DFT results

Calculations on NbMo2ReS8 (space group P3m1) (+1.5% biaxial strain in the (0001) plane) with LDA yield a DOS near E_F (about ±0.4 eV) of 0.404 states/eV per atom and a spin polarization near the Fermi level of 2.22 %.
As measured, GeFe2O4 (Fd-3m) at ambient pressure has an ordered moment of 4.05 μB (for Fe, 1.8 K, neutron powder diffraction). With PBE, we obtain for GeFe2O4 (space group Fd-3m) (at 3 GPa) a DOS near E_F (about ±0.4 eV) of 0.472 states/eV per atom, a spin polarization near the Fermi level of -98.87 % and a largest local spin magnetic moment μ_spin of 3.401 Bohr magnetons.
With LDA, we obtain for NiCo2RuSi8 (space group Cm) (at 12 GPa) a DOS near E_F (about ±0.4 eV) of 0.323 states/eV per atom.
With rev-vdW-DF2, we obtain for ordered Si3.5Ge0.5C3 (space group R3m) (at 8 GPa) (remark: doubtful: the k-mesh, or the interpolation on it, may be too coarse) a DOS near E_F (about ±0.4 eV) of 0.142 states/eV per atom.
Calculations on ReMo2HfS8 (space group P3m1) (on the lattice of TiMo2ReS8) with PBE+D3(BJ) yield a DOS near E_F (about ±0.4 eV) of 0.284 states/eV per atom, a spin polarization near the Fermi level of 18.16 % and a largest local spin magnetic moment μ_spin of 0.448 Bohr magnetons.
Calculations on WSe2 (space group Pa-3) with r2SCAN yield a DOS near E_F (about ±0.4 eV) of 1.123 states/eV per atom.
With PBE, we obtain for VWO4 (space group Cmmm) (-3% uniaxial strain along [100]) a DOS near E_F (about ±0.4 eV) of 0.557 states/eV per atom and a largest local spin magnetic moment μ_spin of 1.089 Bohr magnetons.
Calculations on AgMo2Te4 (space group Fd-3m) with PBEsol yield a DOS near E_F (about ±0.4 eV) of 0.674 states/eV per atom, a spin polarization near the Fermi level of 24.28 % and a largest local spin magnetic moment μ_spin of 1.871 Bohr magnetons.
With r2SCAN, we obtain for Sb4P3I3 (space group Pm) (at 3 GPa) a DOS near E_F (about ±0.4 eV) of 0.223 states/eV per atom.
Calculations on MoSnZr2Te8 (space group P2/m) with PBEsol (remark: not the ground state) yield a DOS near E_F (about ±0.4 eV) of 0.563 states/eV per atom, a spin polarization near the Fermi level of 10.66 % and a largest local spin magnetic moment μ_spin of 0.589 Bohr magnetons.
With r2SCAN, we obtain for RuCu9Al2 (space group P-3m1) (at 2.5 GPa) a DOS near E_F (about ±0.4 eV) of 0.444 states/eV per atom.
With RPBE, we obtain for Nb3CS2 (space group P-3m1) a DOS near E_F (about ±0.4 eV) of 0.705 states/eV per atom.
Calculations on ordered TiTa0.5Nb0.5Si4 (space group Cm) (+1% uniaxial strain along [001], other dimensions held) with PBEsol yield a DOS near E_F (about ±0.4 eV) of 0.411 states/eV per atom, an energy difference ΔE with respect to the unstrained lattice of 0.825 meV atom⁻¹ and a tension-positive uniaxial stress of 2.039 GPa.
With r2SCAN, we obtain for Hf3ScTi4Si8 (space group Pm) (+2.4% biaxial strain in the (001) plane, other dimensions held) a DOS near E_F (about ±0.4 eV) of 0.396 states/eV per atom.
Calculations on SnNbO4 (space group P2/c) with PBE yield a DOS near E_F (about ±0.4 eV) of 0.276 states/eV per atom.
Calculations on ordered NbWSe2.5Te1.5 (space group P3m1) (+0.5% biaxial strain in the (0001) plane) with PBEsol yield a DOS near E_F (about ±0.4 eV) of 0.416 states/eV per atom.
Calculations on ordered TiS0.5Se1.5 (space group P-3m1) (P-3m1 order with 12% unlike pairs) with vdW-DF-C09 yield a DOS near E_F (about ±0.4 eV) of 0.301 states/eV per atom and an energy relative to the P3m1 ordering of 0.383 meV atom⁻¹.
Calculations on Al2Ga4Sb2PN3 (space group Pm) (+0.8% uniaxial strain along [001]) with LDA yield a DOS near E_F (about ±0.4 eV) of 0.222 states/eV per atom.
With PBEsol, we obtain for ordered Sn0.75Si0.75Ge0.5C (space group Cm) (+3% biaxial strain in the (001) plane) a DOS near E_F (about ±0.4 eV) of 0.124 states/eV per atom, an energy difference ΔE with respect to the unstrained lattice of 17.49 meV atom⁻¹ and an average in-plane stress (tensile positive) of 5.720 GPa.
Calculations on Mn2Ti Laves phase (+1% biaxial strain in the (0001) plane) with PBEsol yield a DOS near E_F (about ±0.4 eV) of 1.349 states/eV per atom.
With r2SCAN, we obtain for TaTi3Ge4Si4 (space group C2) a DOS near E_F (about ±0.4 eV) of 0.285 states/eV per atom.
Calculations on NbVO4 (space group P-42_1m) with r²SCAN+rVV10 yield a DOS near E_F (about ±0.4 eV) of 0.204 states/eV per atom, a spin polarization near the Fermi level of 96.00 % and a largest local spin magnetic moment μ_spin of 1.711 Bohr magnetons.
With revTPSS, we obtain for ordered Ta0.5Nb0.5N (space group P3m1) (at 5 GPa) a DOS near E_F (about ±0.4 eV) of 0.291 states/eV per atom.
Calculations on Mo3W2TaN6 (space group P3m1) (-0.75% biaxial strain in the (11-20) plane) with PBEsol yield a DOS near E_F (about ±0.4 eV) of 0.683 states/eV per atom, an energy difference ΔE with respect to the unstrained lattice of 1.709 meV atom⁻¹ and an average in-plane stress (tensile positive) of -2.999 GPa.